Task: estimate the HSEsol result for hexagonal Rb₃Zr₂Cl₉ (P6₃/mmc).
Answer: calculated minimum direct band gap 1.70 eV, bandgap calculated with spin–orbit coupling (SOC) 1.52 eV, crystallographic density Dx 3.13 g/cc and energy relative to the most stable decomposition products 17 meV atom⁻¹

Q: What does r2SCAN+rVV10 give for Ag2HfGeO5 (Pnma)?
A: The calculated minimum direct band gap is 2.16 eV.

Task: estimate the r2SCAN+rVV10 result for V7Si4Se18 (C2/m).
Answer: calculated minimum direct band gap 0.16 eV

Q: What does r2SCAN+rVV10 give for orthorhombic Pd₂O(SO₄) (Cmce)?
A: The calculated minimum direct band gap is 0.35 eV.

Task: estimate the r²SCAN result for CrBrCl2 (Cmcm).
Answer: calculated minimum direct band gap 2.51 eV and bandgap calculated with spin–orbit coupling (SOC) 2.42 eV

Task: estimate the r²SCAN result for BaZn2S3 (Pca21).
Answer: calculated minimum direct band gap 1.99 eV

Task: estimate the PBEsol result for ZnGa2S4 (Fd-3m).
Answer: calculated minimum direct band gap 1.50 eV

Q: What does r²SCAN give for rhombohedral CaIn₂TiO₆ (R3) (no spin)?
A: The calculated minimum direct band gap is 2.04 eV.

Q: What does HSE06 give for trigonal SrMgMo₂N₄ (P3̄m1)?
A: The calculated minimum direct band gap is 1.98 eV.

Task: estimate the r2SCAN+rVV10 result for triclinic Mg₂MoSe₃ (P1̄).
Answer: calculated minimum direct band gap 0.55 eV

Task: estimate the r²SCAN result for hexagonal Ba₃Zn₃Bi₄ (P6₃/mmc) (no spin).
Answer: calculated minimum direct band gap 0.38 eV

Q: What does r2SCANh give for rhombohedral MgCN₂ (R3̄m)?
A: The calculated minimum direct band gap is 5.89 eV, the crystallographic density Dx is 2.47 g/cc and the energy relative to the most stable decomposition products is -316 meV atom⁻¹.

When KClO3 (P21/m) is measured, the band gap is 8.0 eV (reflection and photoemission yield spectra).
Q: What does r²SCAN give for hexagonal KClO₃ (P6̄)?
A: The calculated minimum direct band gap is 5.70 eV.

Task: estimate the r2SCANh result for monoclinic GaTi₂TaO₈ (P2/c).
Answer: calculated minimum direct band gap 4.59 eV, bandgap calculated with spin–orbit coupling (SOC) 4.44 eV, crystallographic density Dx 6.33 g/cc and energy relative to the most stable decomposition products 10 meV atom⁻¹

Q: What does HSE06 give for monoclinic Li₅AsO (C2/m)?
A: The calculated minimum direct band gap is 2.49 eV and the bandgap calculated with spin–orbit coupling (SOC) is 2.10 eV.

Task: estimate the HSE06 result for monoclinic KLi₂(OH)₃ (P2₁/m).
Answer: calculated minimum direct band gap 6.62 eV